According to PBE+D3(BJ), ordered InSe0.5S0.5 (space group P-6m2) (at a pressure of 1 GPa) has a relative volume change of -3.196 %. According to PBE, MgZnSe2 (space group Cm) (-1.2% uniaxial strain along [001]) has a reciprocal of the direction-averaged inverse hole effective mass of 0.419 m_0, an E_strain of 0.559 meV/atom and an applied uniaxial stress (σ > 0 for tension) of -0.587 GPa. At the PBEsol level, hexagonal close-packed yttrium shows a volume per atom of 31.2 A^3/atom. Experiment gives it a volume of 33.01 Å³/atom (diffraction). According to PBE, zinc aluminate spinel (space group Fd-3m) (-1.5% (001) biaxial strain) has an E_strain of 3.912 meV/atom and a ⟨σ_∥⟩ (tension positive) of -4.134 GPa. According to PBEsol, a nanosheet of tantalum molybdenum sulfide TaMoS4 (+4.5% in-plane biaxial strain) has a DOS within ~0.2 eV of E_F of 0.379 states/eV per atom, an E_strain of 56.89 meV/atom and an average in-plane stress σ_2D (+ tensile, − compressive) of 6.246 N/m. At the PBE level, the titanium vanadium oxide TiVO4 (space group Pc) (+1.5% uniaxial deformation along [001]) shows a distance from vanadium to the furthest atom in its first coordination sphere of 2.049 angstrom and a mean transverse normal strain of -0.523 %. At the LAK level, trigonal selenium (space group P3121) shows a volume per atom of 31.4 A^3/atom. Experimentally, it has a volume of 27.10 Å³/atom (diffraction). According to PBE, PbSiGe2 (space group P2) has a DOS within ~0.2 eV of E_F of 0.489 states/eV per atom and a Fermi-surface average of v_F of 8.717 10⁵ m/s. At the PBEsol level, ordered Ta0.5Nb0.5N (space group P-6) (-1.5% biaxial strain in (0001), no Poisson relaxation) shows an E_strain of 12.60 meV/atom and a ⟨σ_∥⟩ (tension positive) of -11.98 GPa. According to vdW-DF-C09, MnPtNi6 intermetallic (space group P4/mmm) has a calculated band-gap energy of 0.00 eV. According to GLLB-SC, the cadmium zinc fluoride Cd2ZnF6 (space group Immm) has an average electron effective mass of 0.47 m_0. According to MS2, Co2PF (space group R-3m) (at a pressure of 6 GPa) has a DOS within ~0.2 eV of E_F of 0.632 states/eV per atom and a Fermi-surface average of v_F of 2.900 10⁵ m/s.